Calculated properties

[DD-r²SCANH with spin-orbit coupling] Al4AsP3 [Pm]: excess of the least direct gap over the band gap by DD-r2SCANH = 0.03 eV
[r2SCAN] NbC [P6₃/mmc]: density = 7.77 g/cm³, energy above competing phases = 18 meV/atom, cohesive energy = 7.65 eV/atom, states at Fermi level = 0.24 per eV per atom [experiment: NbC (NaCl-type, Fm-3m): cohesive energy = 8.145 eV per atom; NbC (rock-salt, Fm-3m): density = 7.6 g/cm³]
[r2SCAN] InBF₄ [Pnma]: energy of formation = -2.7 eV per atom
[r2SCAN] SrBiRuO₆ [P3̄1m]: energy above competing phases = 40 meV/atom, cohesive energy = 4.60 eV/atom
[r²SCAN+rVV10] GdSeI [Pmmn]: largest atomic moment = 6.99 μB, magnetisation = 0.00 T, lead of parallel spins over the best other order = -4 meV per magnetic atom
[r2SCAN] Mo₃C [R3̄c]: density = 9.34 g/cm³, energy above competing phases = 91 meV/atom, cohesive energy = 6.13 eV/atom, states at Fermi level = 0.65 per eV per atom
[r²SCAN+rVV10] Cd3Si13P12Cl10 [P3]: theoretical least direct gap = 0.94 eV
[r2SCAN] MnGaAl [P4/nmm]: volume = 15 Å³ per atom
[r²SCAN+U+rVV10] FeBr₃ [Pnnm]: net moment = 0.0 μB per atom
[r2SCAN] Li₅TiP₃ [Imm2]: electronic permittivity by r2SCAN = 7.35
[r²SCAN+rVV10] CsYCoSe₃ [Cmcm]: energy of formation = -1.5 eV per atom
[r²SCAN+U with independent particles and r²SCAN+U's gap, at long wavelengths] CsFeO₂ [I4̄2d], gap: own, wavelength: 589, thickness: 500: long-wave refractive index by independent particles = 1.99, long-wave birefringence by independent particles = 0.032
[PBE] Li₂(BF₄)F [P4̄2m]: density = 1.42 g/cm³, energy above competing phases = 25 meV/atom, cohesive energy = 4.85 eV/atom
[r²SCAN+U] NaFeO₂ [I4̄]: net moment = 0.1 μB per atom [experiment: NaFeO2 (R-3m): saturation moment per atom = 1.25 μB (in a saturating field, pulsed-field magnetization to 25 T)]
[r²SCAN+rVV10] WICl [P1̄]: energy of formation = -0.6 eV per atom
[r²SCAN+rVV10] Tl₂C₆S [R3̄m]: volume = 18 Å³ per atom
[r2SCAN] In₃S₄ [Fd3̄m], no spin: density = 4.66 g/cm³, cohesive energy = 3.39 eV/atom, states at Fermi level = 0.319 per eV per atom
[r²SCAN+U] Li₂FeGeO₄ [I2₁2₁2₁]: net moment = 0.0 μB per atom
[r2SCAN] orthorhombic PbCl₂: shear modulus = 11 GPa, Young's modulus = 28 GPa [experiment: shear modulus = 10.24 GPa (orthorhombic, single crystal, 298 K, isotropic Hill average from single-crystal elastic constants, Brillouin scattering)]
[r²SCAN+rVV10] SnBrCl [Cm]: energy of formation = -0.9 eV per atom
[r²SCAN+D4] SbAsCl₃F₅ [P2₁/m]: energy of formation = -1.8 eV per atom
[r²SCAN+rVV10] CsMnAuSe₂ [Cmme]: energy of formation = -1.0 eV per atom
[PBE0] CsSbF6 [R-3]: theoretical least direct gap = 8.66 eV, density = 3.85 g/cm³, energy above competing phases = -103 meV/atom
[r2SCAN] MgBe₄CN₂ [R3̄m]: net moment = 0.0 μB per atom
[r2SCAN] TlCrICl2 [P4mm]: theoretical band gap = 0.0 eV
[r²SCANh] MgCd₂WO₆ [R3]: theoretical least direct gap = 3.95 eV, density = 7.63 g/cm³, energy above competing phases = 21 meV/atom
[r2SCAN] NaNi₂FeO₆ [Cmcm]: density = 4.14 g/cm³, energy above competing phases = 42 meV/atom, cohesive energy = 4.48 eV/atom, states at Fermi level = 0.36 per eV per atom
[PBE] Ca₃Pt₇B₂ [R3̄m]: energy of formation = -0.8 eV per atom
[r2SCAN] KY(SO₄)₂ [C2]: density = 3.13 g/cm³, cohesive energy = 5.03 eV/atom
[r²SCAN+rVV10] Pd₂I₅Br [C2]: energy of formation = -0.2 eV per atom
[PBE] BaHI [P4/nmm]: volume = 30 Å³ per atom [experiment: volume = 28.73 Å³/atom (diffraction)]
[PBE] ScCo₃Al₂ [P3̄m1]: density = 5.99 g/cm³, energy above competing phases = 23 meV/atom, cohesive energy = 4.85 eV/atom, states at Fermi level = 0.27 per eV per atom